Computed values

formula & symmetry & functional & remark & highest zone-center phonon [cm-1] & experiment \\
\hline
OsGaAl & Fdd2 & HSEsol & without LO-TO splitting & 413 & - \\
CrNbO$_4$ & C2/m & r2SCAN+U & without LO-TO splitting & 895 & - \\
Y$_2$W$_3$O$_{12}$ & P$\bar{1}$ & r2SCAN0 & without LO-TO splitting & 1046 & - \\
Ge$_2$B$_2$As$_4$O$_{13}$ & Pba2 & HSE06 & without LO-TO splitting & 1436 & - \\
paraelectric LiNbO$_3$ & - & HSE06 & without LO-TO splitting & 907 & LiNbO3 (R-3): highest zone-centre phonon = 738 cm⁻¹ (powder, Raman scattering) \\
Ga$_2$Al$_2$Sb$_3$As & P$\bar{4}$m2 & r2SCANh & without LO-TO splitting & 354 & - \\
NaBiSe2 & R-3m & r²SCAN & without LO-TO splitting & 169 & - \\
LiYMgWN$_4$ & Pna2$_1$ & r²SCAN & without LO-TO splitting & 910 & - \\
RbLuF$_4$ & P2$_1$/c & r²SCAN & without LO-TO splitting & 523 & - \\
Ca2SiO3(CN2) & P-62m & PBE0 & without LO-TO splitting & 2173 & - \\
Mg$_3$Be$_2$N$_3$F & P2$_1$/m & HSE06 & without LO-TO splitting & 951 & - \\
InSi2P & Pmm2 & r2SCAN+rVV10 & without LO-TO splitting & 492 & - \\